Calculated properties

Q: What does r2SCAN give for intermetallic MgZn (#194)?
A: The mass per unit volume is 4.23 g/cc, the energy relative to competing phases is 38 meV per atom, the cohesion energy is 1.68 eV per atom and the DOS at the Fermi level is 0.27 per eV per atom.

Task: estimate the PBEsol result for Hg(IO3)2 (P3).
Answer: static relative permittivity 11.9

As measured, BaCl2 (Pnma) has a static permittivity of 11.4 (293 K, anhydrous, at 60 MHz).
Q: What does r2SCAN give for orthorhombic BaCl2 (Pnma)?
A: The static relative permittivity is 9.8.

In the lab, MgGa2Se4 (R-3m) shows a band gap of 2.2 eV (290 K, optical absorption).
Q: What does HSE06 give for magnesium gallium selenide (#166)?
A: The calculated smallest direct band-gap energy Eg,dir is 1.26 eV.

Q: What does optB86b-vdW give for GeSbTe₃ (#160)?
A: The calculated VBM–CBM gap is 0.00 eV.

Task: estimate the PBEsol result for Cs₂NaSbSe₄ (#121).
Answer: mass per unit volume 4.42 g/cc

Q: What does r2SCAN give for RbLiHfF6 (Pnma)?
A: The mean atomic volume is 15.7 Å^3/atom.

Task: estimate the r²SCAN+rVV10 result for palladium niobium telluride (PdNb₂Te₆) (#12).
Answer: mean atomic volume 27.3 Å^3/atom